Computed values

Crystal, Symmetry, System, Method, Remark, Result, experimental value
Au4FePdSb, "P4/mmm, tetragonal", -, r2SCAN meta-GGA, not the ground state, mean density of states in a window of roughly ±0.4 eV centred on E_F 0.597 states/eV per atom; maximum local spin moment 3.390 Bohr magnetons, -
Ba5Ga5Sn, "P-6m2, hexagonal", "under biaxial strain of +2.4% in the (0001) plane, other dimensions fixed", DFT-LDA, -, mean density of states in a window of roughly ±0.4 eV centred on E_F 0.396 states/eV per atom, -
GdNiO2, "R-3m, rhombohedral", -, MACE-MPA-0 (machine-learned potential), without LO-TO splitting, top zone-centre optical mode 597 cm⁻¹, -
As2Ga5PSb2, "I-4m2, tetragonal", -, rSCAN, -, hole effective mass (harmonic mean over directions) 0.087 m_e, -
Fe3Co4Ni5, P4/mmm, -, EAM (force field), without LO-TO splitting, top zone-centre optical mode 311 cm⁻¹, -
AgCa2Ga4Pd3, "P-4m2, tetragonal", -, TM, -, mean density of states in a window of roughly ±0.2 eV centred on E_F 0.537 states/eV per atom, -
AgCu2PSe4, "I-42m, tetragonal", -, DFT-LDA, doubtful: the gap is so narrow that the bands may be crossed or inverted, calculated E_gap 0.06 eV, -
As2KMg4P, "P4/mmm, tetragonal", -, r2SCAN meta-GGA, without LO-TO splitting, top zone-centre optical mode 328 cm⁻¹, -
BiCuIn2Se2, "I-4m2, tetragonal", -, DFT-LDA, -, bulk modulus K 55 GPa, -
CGeSiSn, "I2_12_12_1, orthorhombic", uniaxially strained by +2% along [010], HSE06 hybrid DFT, -, calculated E_gap 1.01 eV, -
Ag2NiSiTe4, I-42m, -, r2SCAN meta-GGA, -, average volume per atom 28.0 Å³ per atom, -
AlRu7, "P2/m, monoclinic", -, BEEF-vdW, -, average volume per atom 14.0 Å³ per atom, -
La4PdO7, C2/m, -, r2SCAN meta-GGA, -, cell parameter a 13.40 Å; b-axis length 4.062 Å; c lattice constant 9.333 Å; ρ 6.938 g cm⁻³; mean distance to the closest neighbouring atom 2.234 Å; angle between the a and c axes of the conventional cell 133.2 °, "a = 13.469, b = 4.026, c = 9.448 Å (diffraction, on the paper's own axes)"
W3ZrS7Te, P3m1, +1.6% biaxial strain in the (0001) plane, r²SCAN+D3(BJ), -, perpendicular strain ε_⊥ along the (0001) normal -0.588 %, -
GeAsS3, C2/m, -, GW (G0W0 from PBE), -, calculated direct band gap 2.440 eV; median optical transition energy 4.967 eV, -
Al4Co2Pt, "Imm2, orthorhombic", -, PBEsol+DMFT, -, calculated E_gap 0.00 eV, -